Formula & Space group & Case & Method & Remark & Result & measured \\
\hline
Mo₄IrPt₂Ag & Pmm2, no. 25 & -0.75% (001) biaxial strain & DFT-r2SCAN & - & electronic density of states near the Fermi level (within about 0.2 eV) 0.602 states/eV per atom; total energy per atom referenced to zero strain 3.099 meV atom⁻¹; direction-averaged in-plane stress σ_ip (positive for tension) -4.280 GPa & - \\
InGaAl6N8 & Pm & - & DFT-PBEsol & - & average volume per atom 11.1 Å³/atom & - \\
SnSiO₄ & Pmmm, no. 47 & at 20 GPa & PET-OMat-S (machine-learned potential) & - & average volume per atom 9.6 Å³/atom & - \\
B₆AlSb₇ & Cm, no. 8 & - & PET-OMat-S (machine-learned potential) & without LO-TO splitting & top zone-centre optical mode 583 1/cm & - \\
ZnGeO₂ & Cmc2₁, no. 36 & - & DFT (LDA) & - & hole eff. mass (directional harmonic avg.) 0.675 mₑ & - \\
marcasite-type OsP2 & Pnnm & - & DFT-r2SCAN & - & electron effective mass 0.80 mₑ & - \\
PdFe₂ & Fmmm, no. 69 & - & DFT-r2SCAN & - & calculated E_gap 0.00 eV & - \\
CoNi₃O₄ & P2/m, no. 10 & +1.5% strain applied along the [100] axis & DFT-PBEsol & - & distance from O to its farthest first-shell neighbor 2.098 Å; average Poisson strain -0.579 % & - \\
Cs₃TaO₈ & I4̄2m, no. 121 & - & DFT-r2SCAN & - & lattice constant a 7.443 Å; cell parameter along the c axis 8.289 Å; density 5.118 g cm⁻³; ⟨d_NN⟩ 1.918 Å; minimum first-shell distance around Ta 2.009 Å; distance from Ta to its farthest first-shell neighbor 2.065 Å & a = 7.394 Å (powder X-ray diffraction) \\
CaBa3O8 & R-3 & - & DFT (LDA) & - & average volume per atom 16.1 Å³/atom & - \\
GaScAl₂O₆ & R3, no. 146 & -0.75% (0001) biaxial strain & GLLB-SC & - & electron effective mass 0.48 mₑ & - \\
Ge₂TeSe & - & ultrathin sheet, +2% uniaxial strain along the shortest lattice vector & DFT (LDA) & - & IP 4.82 eV & - \\